DFT results

Crystal, Symmetry, System, Functional, Remark, Formation energy [eV per atom], measured
tetragonal ordered Ba2Ir2GaSi0.5Ge0.5, I4mm, -, DFT-PBEsol, -, -0.57, -
orthorhombic Ti3VC4, Cmmm, -, AM05, doubtful: it includes the strain energy of another functional's geometry, -0.78, -
orthorhombic ordered Mg0.5Hg0.5Se0.5Te0.5, Pmm2, -, PET-OMat-S (machine-learned potential), -, -0.60, -
TaS2, Fmm2, started as Fmm2, optB88-vdW, -, -1.33, "TaS2 (P63/mmc): formation enthalpy -354 kJ/mol (powder, Kubaschewski's thermochemical tables)"
rhombohedral InGa3BAs5, R3m, -, PET-MAD-S 1.6 (machine-learned potential), -, -0.21, -
Cr8Pt, I4/mmm, -, DFT-PBEsol, -, 0.06, -
Mn3Ag2, I4/mmm, -, DFT (r2SCAN), -, 0.12, -
monoclinic C12H8N4O2, C2/m, -, r2SCAN+D3(BJ), -, -0.05, -
monoclinic ZrNi3Ge2Si2, Pm, -, mBEEF, doubtful: it includes the strain energy of another functional's geometry, -0.36, -
CaLu2O4, Fd-3m, -, hybrid DFT (HSE06), -, -3.47, -
orthorhombic TaW5Mo, Fmm2, -, DFT-PBEsol, -, -0.04, -
rhombohedral KB2BiO6, R-3, -, DFT-PBEsol, -, -1.89, -
RbCaSbBr6, P312, -, DFT (r2SCAN), -, -1.65, -
tetragonal Mg2AgAlTe4, I-42m, -, vdW-DF-cx, -, -0.53, -
ScHf4Fe5, P4/mmm, -, MS-B86bl, -, -0.32, -
Mg2Nb3O8, C2/m, -, DFT (r2SCAN), "doubtful: a missing or small moment may come from starting with too little spin, or none", -2.80, -
rhombohedral Hf2Cr3Fe, R-3m, -, DFT-PBEsol, -, -0.16, -
RhSbSe4, C2/m, -, rVV10, -, -0.28, -
tetragonal TaRu5Al4, P4/mmm, -, DFT (r2SCAN), -, -0.73, -
monoclinic TaMo3S4Te4, Pm, -, optPBE-vdW, doubtful: it includes the strain energy of another functional's geometry, -0.60, -
monoclinic VOCl2, C2/m, -, DFT (LDA), doubtful: it includes the strain energy of another functional's geometry, -1.97, VOCl2 (Immm): formation enthalpy -165 kcal/mol (298 K)
trigonal GeSi10C5, P3m1, -, vdW-DF3-opt2, doubtful: it includes the strain energy of another functional's geometry, 0.59, -
orthorhombic LiYbTe2, Imma, -, PET-OMat-S (machine-learned potential), -, -1.23, -
orthorhombic Co5Ni, Cmmm, -, r2SCAN+rVV10, -, -0.02, -